- barium neodymium iron oxide (Ba2Nd2Fe4O11) (Cmmm): HSE (remark: 4f moments left out) magnetic moment 0.0 μB per atom
- UWO5 (P2221): r²SCAN magnetic moment 0.0 μB per atom
- Na2ICl (R-3m): r2SCAN+rVV10 magnetic moment 0.0 μB per atom
- La2Sn5 (Cmmm): r²SCAN magnetic moment 0.0 μB per atom
- Y27AsN26 (Fm-3m): r2SCANh magnetic moment 0.0 μB per atom
- K2Ca2(CO3)3 (R3): r2SCAN+rVV10 magnetic moment 0.0 μB per atom
- intermetallic Er2Ir2Al (Immm): r²SCAN (remark: 4f moments left out) magnetic moment 0.0 μB per atom
- Zr4CN (C2/m): r²SCAN (remark: the magnetic order is undecided) magnetic moment 0.2 μB per atom
- Sc16Ge7SbSe32 (P-43m): HSEsol magnetic moment 0.0 μB per atom
- silver magnesium indium sulfide (AgMg2InS4) (I-42m): r2SCAN+rVV10 magnetic moment 0.0 μB per atom
- Ti2SiC (P63/mmc): r2SCAN+rVV10 magnetic moment 0.0 μB per atom
- intermetallic VFe4 (Fmmm): r²SCAN magnetic moment 0.0 μB per atom
- intermetallic Y2MgNi2 (P4/mbm): r²SCAN magnetic moment 0.0 μB per atom
- calcium gold germanide (CaAu6Ge2) (P4/mmm): r²SCAN magnetic moment 0.0 μB per atom
- fct iron platinum: r²SCAN magnetic moment 1.8 μB per atom; vs experiment: net moment = 1.7 μB/atom
- intermetallic NbMo4 (C2/m): r²SCAN magnetic moment 0.0 μB per atom
- YNi3Si2 (C2/m): r²SCAN (remark: the magnetic order is undecided) magnetic moment 0.1 μB per atom
- intermetallic CaAuSn (Imm2): r²SCAN magnetic moment 0.0 μB per atom
- Ho2GaTe (Cmcm): r2SCAN+rVV10 (remark: 4f moments left out) magnetic moment 0.0 μB per atom
- lithium tungsten oxide (Li7W5O16) (Cm): r²SCAN (remark: the magnetic order is undecided) magnetic moment 0.0 μB per atom
- MgAs2O6 (P-31m): HSE magnetic moment 0.0 μB per atom
- PtSi15C16 (Cm): r²SCAN magnetic moment 0.0 μB per atom
- yttrium tungsten oxide (Y2W2O7) (Cm): r2SCAN+rVV10 (remark: the magnetic order is undecided) magnetic moment 0.0 μB per atom
- In2GeTe (I-42d): r2SCAN+rVV10 magnetic moment 0.0 μB per atom
- GdAg3Te3 (R-3): r2SCAN+rVV10 magnetic moment 0.0 μB per atom
- NaCdSbS3 (C2/c): r²SCAN magnetic moment 0.0 μB per atom
- calcium zinc silicide (Ca2Zn5Si) (Cmcm): r²SCAN magnetic moment 0.0 μB per atom
- intermetallic La4Ru (C2/m): r²SCAN magnetic moment 0.0 μB per atom
- intermetallic In5Sn2Bi5 (C2/m): r2SCAN+rVV10 magnetic moment 0.0 μB per atom
- intermetallic CeMgGa3 (I-4m2): r2SCAN+rVV10 (remark: the magnetic order is undecided) magnetic moment 0.0 μB per atom
- magnesium zirconium tin phosphide (Mg16ZrSn15P32) (I-4): r2SCANh magnetic moment 0.0 μB per atom
- intermetallic YHgCd2 (Cmcm): r²SCAN magnetic moment 0.0 μB per atom